DFT results

barium squarate (space group I4/mcm, No. 140) by DFT-r2SCAN -> V/N 14.0 Å^3/atom [observed: volume 13.94 Å³/atom (diffraction)]
IrMoO6 (space group P21/c) by DFT-r2SCAN -> V/N 12.7 Å^3/atom
K₂V₃O₈ (space group P4bm, No. 100) by r2SCAN+U -> V/N 16.0 Å^3/atom
skutterudite LaFe₄As₁₂ by DFT-r2SCAN -> V/N 16.9 Å^3/atom